Simulation summary

With BEEF-vdW, we obtain for paramelaconite (Cu4O3) (remark: doubtful) a volume of 12.7 Å³/atom. Measurements on Cu4O3 (I41/amd) find a volume of 12.09 Å³/atom (diffraction).